First-principles data

We ran GW (G0W0@PBE) on trigonal MoS2Te2W in P3m1 and found that its calculated smallest valence-to-conduction band gap at the same k-point is 1.781 eV.
We ran PBE on trigonal MoSTe3W in P3m1 and found that its calculated smallest valence-to-conduction band gap at the same k-point is 0.353 eV.
We ran GW (G0W0@PBE) on CdZn2SSe2 in P3m1 (at 1.5 GPa) and found that its calculated smallest valence-to-conduction band gap at the same k-point is 2.038 eV.
When cubic PbZrO3 (PZO) in Pm-3m (on the lattice of PbTiO3) is calculated with HSEsol, the calculated smallest valence-to-conduction band gap at the same k-point is 3.349 eV.
When rhombohedral Al2Ga3InP6 in R3 is calculated with PBEsol, the calculated smallest valence-to-conduction band gap at the same k-point is 1.290 eV.
When unstrained YPtSb (F-43m) is measured, the band gap is 0.16 eV (high-temperature resistivity). We ran PBE on cubic YPtSb (yttrium platinum antimonide) in F-43m (-2% biaxial strain in the (001) plane) and found that its calculated smallest valence-to-conduction band gap at the same k-point is 0.176 eV.
As measured, unstrained GaInS3 (P61) has a band gap of 2.73 eV (imaging spectroscopic ellipsometry). We ran HSE06@PBE on rhombohedral GaInS3 in R-3 (-0.75% uniaxial strain along [0001]) and found that its calculated smallest valence-to-conduction band gap at the same k-point is 1.326 eV.
When SnTe (NaCl type, Fm-3m) at ambient pressure is measured, the band gap is 0.3 eV. We ran PBE0 on rock-salt tin(II) telluride in Fm-3m (at 1.5 GPa) (remark: doubtful: the cells may be in different spin or electronic states, so their differences needn't come from the stated change) and found that its calculated smallest valence-to-conduction band gap at the same k-point is 0.573 eV.
We ran HSE06@PBE on hexagonal C2HfSi in P63mc and found that its calculated smallest valence-to-conduction band gap at the same k-point is 1.784 eV.
We ran HSE06 on trigonal ordered Sn0.25Si0.75 in P3m1 and found that its calculated smallest valence-to-conduction band gap at the same k-point is 0.695 eV.
We ran HSE06@PBE on cubic CsORb in F-43m (-0.5% biaxial strain in the (001) plane) and found that its calculated smallest valence-to-conduction band gap at the same k-point is 3.700 eV.
When hexagonal BrPTi in P-6m2 (+1.5% biaxial strain in the (0001) plane) is calculated with r2SCAN+rVV10 (remark: doubtful: the gap is so narrow that the bands may be crossed or inverted), the calculated smallest valence-to-conduction band gap at the same k-point is 0.223 eV.
When orthorhombic AuO6ScSn2 in Pmm2 (at 10 GPa) is calculated with PBEsol (remark: doubtful: the gap is so narrow that the bands may be crossed or inverted), the calculated smallest valence-to-conduction band gap at the same k-point is 0.691 eV.
As measured, Cd0.5Zn0.5Se (alloy, F-43m) has a band gap of 2.1 eV (experimental value quoted from Adachi's 2009 compilation). We ran PBEsol+U on tetragonal ordered Cd0.5Zn0.5Se in P-4m2 and found that its calculated smallest valence-to-conduction band gap at the same k-point is 0.864 eV.
We ran revPBE+D3(BJ) on Mg2CdZn3O6 in R3 (-1.2% uniaxial strain along [0001]) and found that its calculated smallest valence-to-conduction band gap at the same k-point is 1.392 eV.
When low-temperature trilithium arsenate (+0.5% biaxial strain in the (001) plane) is calculated with HSE06@PBE, the calculated smallest valence-to-conduction band gap at the same k-point is 6.159 eV.